Calculated properties

Formula  Symmetry  System  Method  V/N [Å^3/atom]  experiment
AuO  P2_1/c  non-spin-polarized  r2SCAN+rVV10  14.4  -
ZnTaN2  Pmma  -  DFT (r2SCAN)  13.0  -
SnIr2O6  C2/m  non-spin-polarized  r2SCAN+rVV10  10.9  -
Ba4MgZnIr2O12  P21/m  -  DFT (r2SCAN)  13.8  -
AlRhO3  C2/m  -  r2SCAN+U  10.6  -
Sr4Y4Mn2Fe3Zr3O24  Cc  -  DFT (r2SCAN)  12.2  -
CaCoCrVSe6  Cm  -  DFT (r2SCAN)  22.9  -
CO2  P42/mnm  -  r2SCAN+rVV10  13.5  CO2 (Pa-3): volume = 14.82 Å³/atom (150 K, diffraction)
Ag2Hg2GeO5  P2_1  -  r2SCAN+rVV10  15.1  -
ZnSnN2  Pmc2_1  -  r2SCAN+rVV10  13.3  -
Be2B6O11  P-1  -  DFT (PBEsol)  7.1  -
NdPd3H4  Imm2  -  HSE06+D3  10.5  -
Co4Mn4Si7PN16  P-4  -  DFT (r2SCAN)  10.2  -
TiTa4C4As  P6_3/mmc  -  DFT (r2SCAN)  12.1  -
MnWSiS6  P1  -  r2SCAN+rVV10  18.3  -
NiZrSe5  P2_1/m  -  r2SCAN+rVV10  22.4  -